Calculated properties

When monoclinic Bi<sub>3</sub>InS<sub>6</sub> (Cm) is calculated with DD-RSH-CAM, the theoretical widest gap in the density of states around E<sub>F</sub> is 1.492 eV and the theoretical gap between the highest occupied and lowest unoccupied levels is 1.492 eV.
We ran B3LYP+SOC on MgBi2O6 (P42/mnm) and found that its theoretical widest gap in the density of states around E<sub>F</sub> is 1.270 eV and its theoretical gap between the highest occupied and lowest unoccupied levels is 1.270 eV. In the lab, MgBi2O6 (P42/mnm) shows a band gap of 1.61 eV (trirutile).
We ran DFT (LDA) on hexagonal YH3O3 (P63/m) and found that its theoretical widest gap in the density of states around E<sub>F</sub> is 3.569 eV and its theoretical gap between the highest occupied and lowest unoccupied levels is 3.569 eV.
When orthorhombic MgSiN2 (Pna21) is calculated with DFT-HSE06, the theoretical widest gap in the density of states around E<sub>F</sub> is 5.555 eV and the theoretical gap between the highest occupied and lowest unoccupied levels is 5.555 eV. Experiment gives it a band gap of 5.6 eV (wurtzite-type superstructure, orthorhombic, powder, X-ray absorption and emission spectroscopy).
When neutral V<sub>Pb</sub> (site 2 of 4) in tetragonal Pb<sub>7</sub>SeTe<sub>6</sub> (I4/mmm) (28-atom cell) is calculated with r2SCAN+rVV10, the theoretical widest gap in the density of states around E<sub>F</sub> is 0.514 eV and the theoretical gap between the highest occupied and lowest unoccupied levels is 0.514 eV.
When Bi<sub>Te</sub> (site 6 of 6) in triclinic Cd<sub>5</sub>Zn<sub>2</sub>STe<sub>6</sub> (P1) (1 in 12) is calculated with DD-RSH-CAM, the theoretical widest gap in the density of states around E<sub>F</sub> is 0.839 eV, the theoretical gap between the highest occupied and lowest unoccupied levels is 0.000 eV and the maximum site-projected spin moment is 0.228 Bohr magnetons.
When Cu<sub>Ag</sub> in cubic NaAg<sub>3</sub>S<sub>2</sub> (Fd-3m) (1 in 12) is calculated with BLYP, the theoretical widest gap in the density of states around E<sub>F</sub> is 0.910 eV and the theoretical gap between the highest occupied and lowest unoccupied levels is 0.910 eV.
We ran HSEsol on orthorhombic ordered Ge<sub>0.75</sub>Si<sub>0.25</sub> (Pmmn) and found that its theoretical widest gap in the density of states around E<sub>F</sub> is 0.861 eV and its theoretical gap between the highest occupied and lowest unoccupied levels is 0.861 eV.